Computed values

formula, space group, system, method, remark, result, lab value
PbN2S2, P212121, "neutral S-on-Pb antisite, 40-site supercell, all Δμ = 0 relative to the elemental phases", HSE06 hybrid DFT, doubtful: it includes the strain energy of another functional's geometry, formation energy 2.43 eV, -
ZnTe, Pmmn, "(010) surface, 13.2 Å film", HSE06 hybrid DFT, -, electron affinity 3.23 eV, ZnTe (F-43m): electron affinity = 3.5 eV (approximate value)
NbRuCu, I4mm, "(110) surface, 6.8 Å thick", PBEsol+DMFT, -, largest lasting moment of a d shell in the paramagnet 0.192 μB; largest instantaneous moment of a d shell 1.769 μB; mass enhancement of the quasiparticles 1.145, -
Ge2OF4, Cc, -, HSE06 hybrid DFT, -, calculated widest gap near the Fermi level 5.150 eV; calculated gap between filled and empty levels 5.150 eV, -
Ag3PSe4, Pmn21, "(100) surface, 11.8 Å thick", DFT-LDA, -, ionization potential 5.39 eV, -
Sr3AlGaAs4, C2, -, r2SCAN meta-GGA, -, hole mass (harmonic mean over directions) 0.295 m_e; energy of mixing from Sr3Ga2As4 and Sr3Al2As4 in the C2/c structure 0.591 meV/atom, -
InAl4N5, I-4, -, DFT-LDA, -, calculated band gap 2.91 eV, "Al0.8In0.2N (alloy, P63mc): band gap = 4.44 eV (film, in the basal plane, 300 K, spectroscopic ellipsometry)"
Sc3NO3, P21/m, "(010) surface, 4.7 Å thick", DFT-LDA, -, calculated smallest direct gap 2.032 eV, -
RbCrI3, C2/m, "(100) surface, 13.6 Å thick", DFT (PBEsol), -, surface energy 0.08 J/m2, -
V15Ru, Pm-3m, "neutral V vacancy (site 1 of 4), 32-atom cell, Ru-rich", DFT (PBEsol), -, formation energy 2.87 eV, -
Ti4CoNi3Si4, Pm, -, OFR2, doubtful: it includes the strain energy of another functional's geometry, formation energy -0.84 eV/atom, -
Al4Ti3C6, R-3m, "neutral Al-on-Ti antisite (site 1 of 2), 52-site supercell, all Δμ = 0 relative to the elemental phases", r2SCAN+rVV10, -, formation energy 3.35 eV, -